DFT results

montebrasite (LiAl(PO4)(OH))
functional: B3LYP
computed Eg^dir: 8.16 eV

CsGeI3 (space group R3m)
functional: B3LYP
remark: it relaxed far from the starting structure
computed Eg^dir: 2.55 eV
experiment: band gap 1.6 eV

Cs2SnI6 (space group Fm-3m), on the r2SCAN+rVV10 structure
functional: QSGW with the vertex
computed Eg^dir: 1.73 eV

defect chalcopyrite ZnGa2S4 (space group I-4), single point on the r2SCAN geometry
functional: G0W0 from HSE06
computed Eg^dir: 4.21 eV

KInS2 (space group C2/c), r2SCAN+rVV10 optimized structure
functional: G0W0 from PBE
computed Eg^dir: 3.62 eV

LaSbS2Br2 (space group P21/c), r2SCAN+rVV10 optimized structure
functional: HSE06
computed Eg^dir: 3.04 eV

malayaite (CaSnSiO5)
functional: r2SCAN0
computed Eg^dir: 6.87 eV

beta-FeSe (space group P4/nmm)
functional: B3LYP
computed Eg^dir: 2.04 eV

CsSbS2 (space group P21/c), on the r2SCAN+rVV10 structure
functional: G0W0 from HSE06
computed Eg^dir: 3.46 eV

BaSn2S5 (space group Pccn), r2SCAN+rVV10 optimized structure
functional: evGW0
computed Eg^dir: 2.99 eV

tetragonal LiLuF4
functional: AM05
computed Eg^dir: 7.41 eV
experiment: band gap 11.0 eV (scheelite)

rock-salt PbTe (space group Fm-3m), on the r2SCAN+rVV10 structure
functional: r2SCAN0
computed Eg^dir: 1.90 eV
experiment: smallest direct gap 0.32 eV (rocksalt, 300 K)

Ag2In2GeSe6 (space group Cc)
functional: B3LYP
computed Eg^dir: 1.75 eV
experiment: optical gap 1.55 eV (single crystal, 300 K)

CsCl-type CsI (space group Pm-3m), r2SCAN+rVV10 optimized structure
functional: CAM-B3LYP
computed Eg^dir: 7.80 eV
experiment: band gap 6.4 eV (B2 (CsCl type), at zero pressure)

ilmenite NaBiO3, single point on the r2SCAN geometry
functional: evGW0
computed Eg^dir: 3.41 eV

IrSb3 (space group Im-3)
functional: PBE0
computed Eg^dir: 1.32 eV

In2Te3 (space group Imm2), r2SCAN+rVV10 optimized structure
functional: G0W0 from r2SCAN
computed Eg^dir: 1.18 eV
experiment: In2Te3 (F-43m): smallest direct gap 1.14 eV (298 K)

KIn(TeO3)2 (space group Pnma), single point on the r2SCAN geometry
functional: an optimally tuned hybrid with spin-orbit coupling
computed Eg^dir: 4.91 eV

La2ZrS5 (space group Pnma)
functional: LDA
computed Eg^dir: 0.93 eV

Pb3Bi(PO4)3 (space group Cc)
functional: HSE06
computed Eg^dir: 5.14 eV

beryllonite (NaBePO4)
functional: r2SCAN0
computed Eg^dir: 8.95 eV

KAg2SbS3 (space group P-1)
functional: optB88-vdW
computed Eg^dir: 1.64 eV

Cs2MgSn3Se8 (space group P212121)
functional: BEEF-vdW
computed Eg^dir: 1.33 eV
experiment: band gap 1.92 eV (orthorhombic)

HgIn2S4 (space group Fd-3m), single point on the r2SCAN geometry
functional: LC-ωPBE
computed Eg^dir: 6.53 eV
experiment: smallest direct gap 1.75 eV (optical reflection)

Bi2Fe4O9 (space group Pbam)
functional: HSE06
computed Eg^dir: 3.60 eV
experiment: Bi2Fe4O9 (Pbam): smallest direct gap 2.8 eV (film, optical)

rocksalt KCl
functional: vdW-DF2
computed Eg^dir: 4.78 eV
experiment: band gap 8.5 eV (NaCl type)

CdCr2S4 thiospinel
functional: r2SCANh
computed Eg^dir: 2.13 eV

brannerite-type MgV2O6
functional: revPBE
remark: it relaxed far from the starting structure
computed Eg^dir: 2.90 eV

Tl3AsSe3 (space group R3m), r2SCAN+rVV10 optimized structure
functional: G0W0 from PBE
computed Eg^dir: 1.21 eV
experiment: band gap 1.3 eV

stephanite (Ag5SbS4)
functional: HSEsol
computed Eg^dir: 1.49 eV
experiment: band gap 1.62 eV (stephanite, powder, diffuse reflectance spectroscopy)

cubic perovskite TlMnCl3 (space group Pm-3m)
functional: LAK
computed Eg^dir: 4.06 eV

yellow-phase CsSnI3
functional: HSE06, corrected for spin-orbit coupling
computed Eg^dir: 2.63 eV